DFT results

| Crystal | Space group | System | Method | Remark | Result | experimental value |
|---|---|---|---|---|---|---|
| HgCd3Te4 | I-42m | - | HSE06+D3 | - | theoretical bandgap energy 1.26 eV | Cd0.75Hg0.25Te (alloy, F-43m): optical gap 1.15 eV (film, electrodeposited as x = 0.72, annealed at 300 C with Hg loss, optical absorption) |
| Ca2Rh3Si | R-3m | - | r2SCAN | - | formation energy from the elements -0.74 eV per atom | - |
| ZrIr2Si2 (112) surface | I4/mmm, no. 139 | - | the study of adsorption in HSE06 (starting from r²SCAN's structures) | - | Ead of H using HSE06 -0.756 eV | - |
| Pr3TmO6 | R-3, no. 148 | - | r2SCAN | - | volume per atom 16.8 Å3/atom | - |
| Y2MgNi2 (201) surface | P4/mbm, no. 127 | without spin polarization | r2SCAN | - | surface energy 1.17 J m⁻² | - |
| ordered Mg0.5Cd0.5Se | P-4m2, no. 115 | - | r²SCAN+rVV10 | - | minimum interband spacing to the next-higher band over near-edge electron states 1.60 eV; minimum directional electron effective mass 0.17 m₀; effective electron mass mn* in the direction of largest mass 0.19 m₀; magnitude of the exchange splitting of the conduction band edge 0.00 eV; interband spacing to the next-higher band at the electron band edge 1.67 eV; closest approach in energy of the top valence band to the next lower band around the VBM 0.00 eV | - |
| Rb2TiO3 | Cmce | (001) surface | r²SCAN+rVV10 | - | surface energy 0.41 J m⁻² | - |
| lautite (CuAsS) | - | - | r2SCAN | - | volume per atom 19.3 Å3/atom | volume 19.37 Å³/atom (diffraction) |
| Zn16SnSi16Sb31 | C2, no. 5 | - | HSEsol | - | volume per atom 26.8 Å3/atom | - |
| PtTe | R-3m, no. 166 | - | r²SCAN+rVV10 | - | exfoliation energy excluding the vdW contribution 18.6 meV Å⁻² | - |
| Lu2SiO5 | C2/c, no. 15 | - | HSE06 | without LO-TO splitting | highest optical phonon frequency at Γ 984 cm-1 | - |
| Zr5AlPb3 | P6_3/mcm, no. 193 | - | r2SCAN | - | B0 106 GPa | - |
| Zr2AlN | P6_3/mmc, no. 194 | neutral missing Al atom | r2SCAN | - | vacancy-induced Δμ_tot 1.37 μ_B | - |
| Ni2Co3O8 | C2/m, no. 12 | face: (1 0 0), rich: O | r2SCAN | - | surface formation energy of the most stable termination of the (100) facet at the upper limit of the oxygen chemical potential 0.94 J m⁻² | - |
| CaPbTeO6 | P312, no. 149 | - | HSE06 | - | theoretical bandgap energy 3.41 eV | - |
| TiO2-II | Pbcn | - | r²SCAN+rVV10 | - | net magnetization 0.00 Bohr magnetons per atom | - |
| SrLaNi8B2 | P6/mmm, no. 191 | O interstitial | r2SCAN | - | binding energy of a single interstitial O atom 1.87 eV; effective volume of one added oxygen atom 8.4 Å^3; Δμ_tot of the cell upon incorporation of a single O atom 0.00 μ_B | - |
| Fe5Pt4 (110) surface | I4/mmm, no. 139 | - | r2SCAN | - | work function Φ 4.75 eV | - |
| SrAgBi (10-12) surface | P6_3/mmc, no. 194 | - | r²SCAN+rVV10 | - | surface energy 0.72 J m⁻² | - |
| Li3CuMg8In4S16 | Cm, no. 8 | - | r2SCAN | - | theoretical density 2.88 g/cm^3; E_compound − E_competing phases 18 meV atom⁻¹; E_coh 3.80 eV per atom | - |
| Ca2AgTaO6 | P2_1/m, no. 11 | - | the study of doping limits (r²SCAN, against HSE06's band edges) | - | n-type dopability limit below the conduction-band minimum (CBM) -0.77 eV; p-type doping limit relative to the valence band maximum 1.34 eV; minimum of the electron and hole doping limits -0.77 eV | - |
| YPt2Al (10-16) surface | P6_3/mmc, no. 194 | - | r2SCAN | - | surface energy 1.51 J m⁻² | - |
| Ga4SiSb2Te | I-42m | - | HSE06+D3 | - | theoretical bandgap energy 1.09 eV | - |
| V7In | I4/mmm | - | PBEsol | - | theoretical density 7.04 g/cm^3; E_compound − E_competing phases 59 meV atom⁻¹; DOS at the Fermi level 1.50 per eV per atom | - |
| FeGeSbO6 | P-31c, no. 163 | - | r²SCAN+U | - | theoretical smallest direct gap 2.43 eV | - |
| Pb2ZrTiO6 | I4mm | - | HSE06 | - | net magnetization 0.00 Bohr magnetons per atom | - |
| SrW2O6 | C2/m | - | r²SCAN+U | - | theoretical density 7.07 g/cm^3; E_compound − E_competing phases 80 meV atom⁻¹ | - |
| Zr2V3Ni (10-10) surface | P6_3/mmc, no. 194 | - | r2SCAN | - | work function Φ 3.61 eV | - |
| Ac2InTe | Fm-3m, no. 225 | - | r2SCAN | - | volume per atom 35.0 Å3/atom | - |
| ordered InAs0.75P0.25 | Pmm2, no. 25 | Co dopant on an In site | the study of a defect (r²SCAN+rVV10, against HSE06's band edges) | - | energy of formation of the defect with the Fermi energy at the gap centre, in the growth limit that favours it 1.94 eV; defect formation energy at mid-gap on the lowest-energy site under the most favorable growth conditions 1.94 eV | - |
| AgCuCdSiS4 | I-4, no. 82 | - | r²SCAN+rVV10 | - | net magnetization 0.00 Bohr magnetons per atom | - |
| ScTi2N | Cmmm, no. 65 | - | r2SCAN | - | volume per atom 15.1 Å3/atom | - |